First-principles data

With r2SCAN, we obtain for the (20-1) face of strontium copper zinc oxide (Sr9Cu2Zn4O14) [No. 12] (a half-occupied layer of Sr termination above SrZn, from the bulk band edges) an E_vac − E_VBM of 3.10 eV.
With r2SCAN, we obtain for the (110) face of silver manganese tin sulfide (AgMnSnS4) [No. 74] (a half-occupied layer of Ag termination above S, from the bulk band edges) an E_vac − E_VBM of 5.77 eV.
With HSE06, we obtain for the (0001) face of lanthanum magnesium zinc phosphide (LaMg2ZnP3) [No. 194] (a half-occupied layer of ZnP termination above Mg, from the bulk band edges) an E_vac − E_VBM of 4.42 eV.
Calculations on the (001) face of Ga4Sb2SeSn [No. 121] (a half-occupied layer of Sb termination above 2 Ga, from the bulk band edges) with r2SCAN+rVV10 yield an E_vac − E_VBM of 4.77 eV.
Calculations on the (110) face of zinc beryllium oxide (ZnBe3O4) [No. 121] (ZnBeO2 termination above O, from the bulk band edges) with HSE06 yield an E_vac − E_VBM of 6.93 eV.
Calculations on the (110) surface of Mg2B24C [P-4n2] (ending in half a plane of B over Mg, from the bulk band edges) with HSE06 yield an E_vac − E_VBM of 4.82 eV.
Calculations on the (110) surface of Y3TaO7 [C2221] (ending in O over O, O and O, from the bulk band edges) with HSE06 yield an E_vac − E_VBM of 7.83 eV.
Calculations on the (001) face of calcium phosphide (CaP4) [No. 14] (P termination above P and P, from the bulk band edges) with r2SCAN yield an E_vac − E_VBM of 5.21 eV.
With HSE06, we obtain for the (010) face of zinc manganese tantalum oxide (Zn2MnTa2O8) [No. 15] (4 O termination above 2 O, from the bulk band edges) an E_vac − E_VBM of 6.53 eV.
With HSE06, we obtain for the (110) face of wolframite-type MgO4W (O termination above O, from the bulk band edges) an E_vac − E_VBM of 9.59 eV.
Calculations on the (001) face of La5NO2S4 [No. 12] (a half-occupied layer of S termination above S and La, from the bulk band edges) with r2SCAN yield an E_vac − E_VBM of 5.57 eV.
With r2SCAN+rVV10, we obtain for the (001) surface of ZrSnF6 [P2/c] (ending in F over F and F, from the bulk band edges) an E_vac − E_VBM of 7.92 eV.
With r2SCAN+U, we obtain for the (01-1) face of scandium vanadium oxide (Sc2V3O8) [No. 2] (O termination above O and ScV, from the bulk band edges) an E_vac − E_VBM of 5.20 eV.
With HSE06, we obtain for the (01-15) face of As2BaCo2O8 [No. 148] (O termination above O, from the bulk band edges) an E_vac − E_VBM of 7.47 eV.
Calculations on the (11-20) surface of 2H-AgFeO2 [P63/mmc] (ending in AgFeO2 over AgFeO2, from the bulk band edges) with HSE06 yield an E_vac − E_VBM of 5.85 eV.
With HSE06, we obtain for the (100) surface of Sb2SeS2 [Pnma] (ending in S over SbS, from the bulk band edges) an E_vac − E_VBM of 5.12 eV.
Calculations on the (11-1) face of ordered Hg0.5Cd0.5O [No. 12] (O termination above HgCd, from the bulk band edges) with r2SCAN yield an E_vac − E_VBM of 5.52 eV.
Calculations on the (100) face of barium scandium oxide (Ba2Sc2O5) [No. 55] (O termination above BaSc and O, from the bulk band edges) with r2SCAN yield an E_vac − E_VBM of 4.18 eV.
Calculations on the (211) face of intermetallic Ti2Pd2InBi [No. 122] (TiIn termination above Pd and TiIn, from the bulk band edges) with HSE06 yield an E_vac − E_VBM of 4.47 eV.
With r2SCAN, we obtain for the (33-1) face of S2TeZn3 [No. 9] (Zn termination above Zn2TeS2, from the bulk band edges) an E_vac − E_VBM of 5.78 eV.
Calculations on the (100) face of yttrium magnesium selenide (Y2MgSe4) [No. 227] (a half-occupied layer of Mg termination above Y2Se4, from the bulk band edges) with HSE06 yield an E_vac − E_VBM of 5.92 eV.
Measurements on WS2 (R3m) find an ionisation energy of 5.74 eV (film, 1 layer). With HSE06, we obtain for the (0001) surface of 2H-WS2 [P63/mmc] (ending in S over W, from the bulk band edges) an E_vac − E_VBM of 5.46 eV.
With r2SCAN, we obtain for the (101) face of barium iron sulfide (Ba6Fe8S15) [No. 87] (S termination above BaFeS2, from the bulk band edges) an E_vac − E_VBM of 4.21 eV.
With HSE06, we obtain for the (111) face of intermetallic RuGa2 [No. 70] (Ga termination above Ga and Ru, from the bulk band edges) an E_vac − E_VBM of 4.06 eV.